First-principles data

With PET-OMat (a learned potential that was trained on PBE), at its own relaxed structure and not DFT's, we obtain for FeB-type YPt (Pnma) a volume per atom of 22.3 Å3/atom.
Calculations on C16 copper dialuminide with vdW-DF-cx yield a volume per atom of 14.6 Å3/atom. As measured, it has a volume of 14.96 Å³/atom (diffraction).
Calculations on alpha-sodium aluminum hexafluoride with r²SCAN+D4 yield a volume per atom of 11.4 Å3/atom. When it is measured, the volume is 11.72 Å³/atom (diffraction).
With LAK, we obtain for B2 ScAl (Pm-3m) a volume per atom of 19.3 Å3/atom.
With HSEsol, we obtain for cohenite (triiron carbide) a volume per atom of 9.8 Å3/atom. In experiments on it, the volume is 9.66 Å³/atom (60 K, diffraction).
With revTPSS, we obtain for Ti2CS MAX phase a volume per atom of 12.3 Å3/atom. Experimentally, it has a volume of 12.49 Å³/atom (diffraction).
Calculations on europous oxide (Fm-3m) with rVV10 yield a volume per atom of 16.2 Å3/atom. In the lab, EuO (Fm-3m) shows a volume of 17.01 Å³/atom (diffraction).
Calculations on LaCoGe3 (I4mm) with PBE+D3 yield a volume per atom of 18.2 Å3/atom. Measurements on it find a volume of 18.67 Å³/atom (diffraction).
Calculations on NaSc(SeO3)2 (Pnma) with LAK yield a volume per atom of 14.5 Å3/atom. In experiments on NaSc(SeO3)2 (Pnma), the volume is 14.24 Å³/atom (298 K, diffraction).
Calculations on orthorhombic barium diiodide (Pnma) with PBE+D3 yield a volume per atom of 41.2 Å3/atom. As measured, BaI2 (Pnma) has a volume of 42.18 Å³/atom (diffraction).
With r²SCANh, we obtain for sulvanite Cu3VS4 a volume per atom of 19.6 Å3/atom. In the lab, it shows a volume of 19.59 Å³/atom (diffraction).
Calculations on paramelaconite (Cu4O3) with DFT-PBEsol yield a volume per atom of 11.8 Å3/atom. In the lab, it shows a volume of 12.09 Å³/atom (diffraction).
Calculations on iron monoaluminide (Pm-3m) with vdW-DF-cx yield a volume per atom of 11.6 Å3/atom. In experiments on it, the volume is 12.32 Å³/atom (diffraction).
Calculations on diiron arsenide (P4/nmm) with DFT (LDA) yield a volume per atom of 11.7 Å3/atom. Measurements on it find a volume of 13.10 Å³/atom (diffraction).
With DFT-PBE, we obtain for Ni2MnGa (Fm-3m) a volume per atom of 12.2 Å3/atom.
Calculations on C14 NbFe2 with revTPSS yield a volume per atom of 12.7 Å3/atom.